According to r2SCAN+D3(BJ), C20H8S2 (space group P21/c) (at 2 GPa) has a mean atomic volume of 9.5 Å³ per atom. When C20H8S2 (P21/c) at ambient pressure is measured, the volume is 10.75 Å³/atom (173 K, diffraction).
According to r²SCAN, Li2CaAsP (space group Cm) has a mean atomic volume of 18.0 Å³ per atom.